Computed values

Task: estimate the r2SCAN+SOC result for the (110) surface of Ca<sub>2</sub>Cu<sub>4</sub>Ga<sub>2</sub>La (space group C2/m, no. 12) (7.8 Å film).
Answer: work function Φ 3.2 eV

Task: estimate the r2SCAN meta-GGA result for the (10-10) surface of In3P2As (space group P63mc) (3.6 Å film).
Answer: γ<sub>surf</sub> 0.5 J/m2

Q: What does r2SCAN meta-GGA give for Zn substituting for Cu in infinite-layer CuO<sub>2</sub>Sr (1 in 8)?
A: The a-axis lattice constant is 3.921 Å, the c lattice constant is 3.439 Å, the ⟨d⟩ from the doped site to its 4 NNs is 1.993 Å and the relative change in mean atomic volume is 0.530 %.

Q: What does r2SCAN0 give for Bi<sub>2</sub>MnTe<sub>4</sub> (space group P-1, no. 2) (remark: not the ground state; doubtful)?
A: The theoretical maximum gap around the Fermi energy is 1.944 eV and the theoretical HOMO-LUMO gap is 1.944 eV.
In experiments on Bi2MnTe4 (R-3m), the band gap is 0.17 eV (single crystal, 30 K, infrared interband onset).